MACE-MPA-0 (machine-learned potential) gives HfTaNb2C4 [P4/mmm, No. 123] (remark: without LO-TO splitting) a highest zone-center phonon of 602 cm-1.
PET-OMAD-S (machine-learned potential) gives Ca2PI [R-3m, No. 166] (remark: without LO-TO splitting) a highest zone-center phonon of 252 cm-1.
DFT (LDA) predicts that zirconium monosulfide [P-6m2, No. 187] (keeping the TiS lattice) (remark: without LO-TO splitting) has a highest zone-center phonon of 470 cm-1.
DFT (PBEsol) predicts that AlB2-type vanadium diboride (at 5 gigapascals) (remark: without LO-TO splitting) has a highest zone-center phonon of 963 cm-1.
DFT (PBE) predicts that rock-salt sodium bromide (remark: without LO-TO splitting) has a highest zone-center phonon of 122 cm-1. In the lab, NaBr (Fm-3m) shows a highest zone-centre phonon of 135 cm⁻¹ (film, far-infrared transmission).
DFT (PBEsol) predicts that InB3N4 [P-43m, No. 215] (remark: without LO-TO splitting) has a highest zone-center phonon of 994 cm-1.
DFT (r2SCAN) gives Hf3MoN4 [P-6m2] (remark: without LO-TO splitting) a highest zone-center phonon of 620 cm-1.
DFT (PBEsol) predicts that AlB2-type ZrB2 [P6/mmm] (-0.8% biaxial strain in the (11-20) plane) (remark: without LO-TO splitting) has a highest zone-center phonon of 809 cm-1.